{"compound": "NaNbO3", "space_group": "R3c", "method": "PBE+D3(BJ)-ATM", "G_VRH [GPa]": 48.45, "Young's modulus E in the Hill approximation [GPa]": 127.2, "relative total energy (R-3 phase taken as zero) [meV atom⁻¹]": -1.33, "isotropic Poisson ratio (VRH)": 0.312, "longitudinal wave speed cL in a polycrystal [km/s]": 6.271}
{"compound": "monoclinic silica", "space_group": "C2/c, no. 15", "system": "+1.6% uniaxial strain parallel to [001]", "method": "BKS (force field)", "remark": "doubtful: it relaxed to a cell whose proportions differ from the given one's by over 8%", "volume [Å³/atom]": 13.4, "expt.": "unstrained SiO2 (C2/c): volume = 17.22 Å³/atom (diffraction)"}
{"compound": "TlNbSi2", "space_group": "P63mc", "method": "PET-MAD-S 1.6 (machine-learned potential)", "ΔEf [eV/atom]": 0.31}
{"compound": "Cd3ZnSe4", "space_group": "Pm", "method": "r2SCAN meta-GGA", "volume [Å³/atom]": 27.3}
{"compound": "Cu2PbNP", "space_group": "P4/mmm", "system": "at 2 GPa", "method": "PET-OMat-S (machine-learned potential)", "volume [Å³/atom]": 16.0}
{"compound": "cubic LiRhAl2", "space_group": "Fm-3m, no. 225", "method": "DFT (PBEsol)", "lowest ω_opt(Γ) (< 0 if imaginary) [cm-1]": 215.5}
{"compound": "tetragonal ZrSi4GeN8", "space_group": "I-4, no. 82", "system": "-1.6% (001) biaxial strain", "method": "DFT (PBE)", "average electron effective mass [m_0]": 0.47}
{"compound": "orthorhombic WTi2VS8", "space_group": "Cmm2, no. 35", "method": "DFT (PBEsol)", "ΔEf [eV/atom]": -0.94}
{"compound": "Ag3Cl2Br", "space_group": "Immm", "method": "GFN1-xTB (tight binding)", "mh* (harmonic average over directions) [m_0]": 0.952, "G_VRH [GPa]": 7.45, "Young's modulus E in the Hill approximation [GPa]": 21.44, "isotropic Poisson ratio (VRH)": 0.439, "longitudinal wave speed cL in a polycrystal [km/s]": 3.452}
{"compound": "tetragonal BaPbZr2O6", "space_group": "P4/mmm, no. 123", "system": "+1% (001) biaxial strain", "method": "HSE06@PBE", "computed bandgap energy [eV]": 4.60}
{"compound": "Heusler LiAg2In", "method": "DFT (PBEsol)", "density of states N(E) averaged over approximately EF ± 0.2 eV [states/eV per atom]": 0.270, "average Fermi velocity [10⁵ m/s]": 12.64, "G_VRH [GPa]": 20.55, "Young's modulus E in the Hill approximation [GPa]": 56.53, "C11 [GPa]": 82.95, "C12 [GPa]": 71.88}
{"compound": "orthorhombic Ag2CuSn", "space_group": "Pmn2_1, no. 31", "method": "DFT (PBEsol)", "a-axis lattice constant [Å]": 4.623, "b-axis length [Å]": 4.986, "lattice parameter c [Å]": 5.823, "mass density [g/cm^3]": 9.849, "⟨dNN⟩ [Å]": 2.808, "minimum first-shell coordination distance d_min of Cu [Å]": 2.826}